Calculated properties

When the (100) Ca2PN3 surface [Cmc21, No. 36] is calculated with r²SCAN, the ionization potential is 2.2 eV.
We ran r²SCAN on Hf2C [R-3m, No. 166] (non-spin-polarized) and found that its density is 12.50 g/cm³, its cohesive energy is 7.52 eV/atom and its states at Fermi level is 0.651 per eV per atom.
When La2SnAs [Cmcm, No. 63] is calculated with r²SCAN, the shear modulus is 34 GPa and the Young's modulus is 86 GPa.
We ran HSE06 on MgP2N4 [I-4, No. 82] and found that its computed least direct gap is 6.24 eV.
When the (001) Bi11SbF36 surface [C2, No. 5] is calculated with r²SCAN, the surface energy is 0.4 J/m2.
When the (001) TaSb3O8 surface [Pc, No. 7] is calculated with r²SCAN, the surface energy is 0.5 J/m2.
We ran HSE06 on Ge7SiF32 [I-43m] and found that its computed band gap is 8.0 eV.
We ran r²SCAN on brannerite-type MgV2O6 and found that its magnetic moment is 0.0 μB/atom.
We ran r²SCAN on Sr23Hf4OsO32 [Cmmm] and found that its formation energy is -3.0 eV/atom.
We ran r²SCAN on UGe2 [Cmmm, No. 65] and found that its largest atomic moment is 2.19 μB, its magnetisation is 0.00 T, its size of the spin polarisation at Fermi level is 0.00 % and its lead of parallel spins over the best other order is -88 meV per magnetic atom. In the lab, UGe2 (Cmmm) shows an ordered moment of 1.42 μB (for U) and a saturation magnetisation of 0.24 T.
We ran PBEsol on Ti4Ni2P3 [Amm2] and found that its magnetic moment is 0.0 μB/atom.
When K2AuP [Cmcm, No. 63] is calculated with r²SCAN, the binding energy of a hydrogen-like donor is 52.5 meV, the orbital radius of a hydrogen-like donor is 12.4 Å and the static permittivity that screens a point charge is 11.4.